DFT (PBEsol) gives O1 Y6 (P$\bar{3}$1m) a ΔH$_{f}$ of -0.83 eV per atom.
r2SCAN meta-GGA gives fluorite cadmium difluoride a unit cell dimension a of 5.388 Å, a mass density of 6.385 g/cm3, a nearest-neighbor distance averaged over all atoms of 2.333 Å and an avg. distance from Cd to its 8 NNs of 2.333 Å. In the lab, it shows a = 5.4 Å (fluorite, 298 K) and a density of 6.382 g/cm³ (293 K).
DFT (PBEsol) predicts that Al3 As4 B1 (Amm2) has an atomic volume of 20.4 A^3/atom.
DFT (PBEsol) predicts that Al4 Ni1 Pd1 Ru4 (Amm2) (under uniaxial strain of -0.5% in the [001] direction) has a largest Al–ligand distance in the first coordination shell of 2.564 Å and an average transverse strain of 0.200 %.
DFT (PBEsol) predicts that As3 B4 In2 N3 (P3m1) has an atomic volume of 12.1 A^3/atom.
HSE06 hybrid DFT predicts that Cu1 In1 S1 Se1 (I2$_{1}$2$_{1}$2$_{1}$) has a computed electronic band gap of 0.98 eV. In the lab, Cu1 In1 S1 Se1 (alloy, I-42d) shows a band gap of 1.2 eV.
HSE06 hybrid DFT predicts that Al2 Fe1 Rh3 (P4/mmm) (under uniaxial strain of -1.5% in the [100] direction) has a computed electronic band gap of 0.00 eV.
HSE06 hybrid DFT gives scandium monosulphide (ScS) (P6$_{3}$/mmc) (remark: doubtful: it includes the strain energy of another functional's geometry) a ΔH$_{f}$ of -1.97 eV per atom. In the lab, ScS (Fm-3m) shows a formation enthalpy of -413 kJ/mol (powder, 298 K, mass-loss Knudsen effusion).
r2SCAN meta-GGA gives C1 Si6 Sn1 (P$\bar{4}$2m) an atomic volume of 18.7 A^3/atom.
MACE-MPA-0 (machine-learned potential) gives Ga1 Rh6 Sn4 Zn1 (P6/mmm) a frequency of the lowest Γ-point optical mode (negative values denote imaginary frequencies) of -82.72 cm^-1.
DFT (PBEsol) gives ordered SrSe$_{0.8}$Te$_{0.2}$ (Immm) (keeping the Ba$_{5}$Se$_{4}$Te lattice) a low-frequency dielectric constant of 19.6.
PET-OMat-S (machine-learned potential) predicts that Mg5 O6 Zn1 (P$\bar{6}$m2) (under 4 GPa pressure) has an atomic volume of 11.1 A^3/atom.
HSEsol gives alpha-iron disilicide (under uniaxial strain of +1% in the [001] direction) an atomic volume of 11.9 A^3/atom. In the lab, unstrained FeSi2 (P4/mmm) shows a volume of 12.47 Å³/atom (diffraction).
HSE12 predicts that sulfur(IV) oxide (SO$_{2}$) (Ama2) has a computed electronic band gap of 6.38 eV.
HSE06 hybrid DFT gives Ga1 In2 Lu1 N4 (P3m1) a computed smallest direct gap of 1.727 eV.
HSE06 hybrid DFT gives MgBe2P2 (P-3m1) a computed smallest direct gap of 3.528 eV.
r2SCAN meta-GGA predicts that CuAl2-type Ta2Ni (I4/mcm) has a frequency of the lowest Γ-point optical mode (negative values denote imaginary frequencies) of 80.56 cm^-1.
DFT (PBEsol) predicts that Ag2 P1 Se4 (I$\bar{4}$2m) (remark: doubtful: it relaxed to a cell whose proportions differ from the given one's by over 8%) has a ΔH$_{f}$ of -0.01 eV per atom.
HISS gives ordered Cd$_{0.5}$Hg$_{0.25}$Mg$_{0.25}$Te (Pmm2) a frequency of the lowest Γ-point optical mode (negative values denote imaginary frequencies) of 29.59 cm^-1.
vdW-DF-cx gives Te1 Zr2 (P$\bar{3}$m1) a frequency of the lowest Γ-point optical mode (negative values denote imaginary frequencies) of 132.5 cm^-1.
DFT-LDA predicts that Cd2 Mg2 Na1 P3 (R$\bar{3}$m) has a directionally averaged hole effective mass (harmonic mean) of 0.143 m_0.
r2SCAN meta-GGA gives Ni1 Si2 Y1 Zn1 (I$\bar{4}$m2) a unit cell dimension a of 3.944 Å, a c lattice constant of 10.06 Å, a mass density of 5.712 g/cm3 and a nearest-neighbor distance averaged over all atoms of 2.501 Å.
TPSS predicts that Ag3PSe4 (P-43m) has an atomic volume of 25.8 A^3/atom.
DFT (PBEsol) gives Cd3Zn2Se3STe (Cm) (+2% uniaxial strain along [010]) a frequency of the lowest Γ-point optical mode (negative values denote imaginary frequencies) of 32.55 cm^-1.
DFT (PBEsol) predicts that cubic perovskite strontium metasilicate (under uniaxial strain of +3% in the [110] direction) has a strain-induced change in total energy of 10.05 meV atom⁻¹ and a σ (uniaxial, tension positive) of 10.85 GPa.
HSE06 hybrid DFT predicts that Ag6 N2 O6 S1 Se1 (R3) has a ΔH$_{f}$ of -0.21 eV per atom.
r2SCAN meta-GGA gives VFe4AlGe2 (R-3m) an atomic volume of 11.3 A^3/atom.
GW (G0W0@r2SCAN) predicts that SeO2 (P42/mbc) has a computed smallest direct gap of 5.833 eV.
r2SCAN+rVV10+SOC predicts that C6 Mo1 Nb2 Ta1 Ti2 (C2) ((001) plane strained biaxially by -1.5%, remaining dimensions unchanged) has a computed electronic band gap of 0.00 eV.
DFT (PBEsol) gives Al3 Ga1 Sb2 Sn1 Te1 (Cm) a directionally averaged hole effective mass (harmonic mean) of 0.161 m_0, a highest Γ-point phonon frequency of the simulation cell of 327.5 cm^-1 and a mixing energy relative to Ga$_{4}$SnSb$_{2}$Te and Al$_{4}$SnSb$_{2}$Te in the I$\bar{4}$2m structure of 1.031 meV atom⁻¹.
AM05 predicts that Y2HfN3 (P-3m1) has an atomic volume of 13.1 A^3/atom.
r2SCAN+D3(BJ) predicts that C6 Si5 Sn1 (P3m1) has a ΔH$_{f}$ of -0.10 eV per atom.